First-principles data

Nb15Ga (space group Pm-3m); GFN1-xTB (tight binding); volume 18.1 Å³/atom
GaB3N2P2, two-dimensional crystal, ΔL/L_0 = +2% along the in-plane direction orthogonal to a shortest lattice vector, other dimensions clamped; DFT (r2SCAN); energy relative to the unstrained cell 4.877 meV/atom; uniaxial stress, positive in tension 3.922 N/m
CoMo2Ti (space group Imm2), spin spiral with a rotation angle of 90°; DFT (PBEsol); density of states within about 0.4 eV of the Fermi level 1.010 states/eV per atom; largest spin moment on one atom 1.007 μB; energy relative to the parallel start -3.154 meV per Co atom
Ru6Zr2C (space group Fm-3m); PET-MAD-S 1.6 (machine-learned potential); bulk modulus 225 GPa
B2S2O9 (space group C2); MS1; mean electron mass 0.62 m_e
Cu3Nb (space group Pm-3m); DFT (r2SCAN) (remark: doubtful; without LO-TO splitting); top optical phonon 218 cm-1
WV2O8 (space group P1), ordered, space group P1, 75% unlike pairs; DFT (r2SCAN); mean electron mass 1.27 m_e
Co2PtCuO4 (space group P2/m); DFT (PBEsol); energy of formation -0.93 eV/atom
TiScPbBaO6 (space group F-43m); DFT (PBEsol); volume 13.1 Å³/atom
YRu3AlSn (space group P63/mmc), +2.4% biaxial strain in the (0001) plane; r2SCAN+D3(BJ)-ATM; density of states within about 0.4 eV of the Fermi level 1.022 states/eV per atom; energy relative to the unstrained cell 16.49 meV/atom; mean in-plane stress, positive in tension 5.848 GPa
B11 TiAg (space group P4/nmm), +1.6% uniaxial strain along [110], other dimensions held; HLE17; density of states within about 0.2 eV of the Fermi level 0.777 states/eV per atom
Ru6Co6CuNi3 (space group Fmm2); BEEF-vdW (remark: doubtful: it includes the strain energy of another functional's geometry); energy of formation 0.15 eV/atom
Mn3P (space group P6322); hybrid DFT (HSE06) (remark: not the ground state); calculated band gap 0.00 eV; vs observed: Mn3P (I-4): band gap = 0 eV (a metal, no gap)
TlIF6 (space group R-3m); DFT (r2SCAN); onset of strong absorption (10 per μm) 4.073 eV; reflectance at 589 nm 8.519 %; refractive index at 589 nm 1.824; extinction coefficient at 589 nm 0.000; refractive index at 193 nm 1.957; extinction coefficient at 193 nm 0.105
PdAu2F5 (space group C2/m); DFT (r2SCAN) (remark: doubtful: the average over energy may be far from the value at the Fermi level itself, and can even change the other way); density of states within about 0.2 eV of the Fermi level 0.334 states/eV per atom
Ni7Au2 (space group P-31m); GAM; calculated band gap 0.00 eV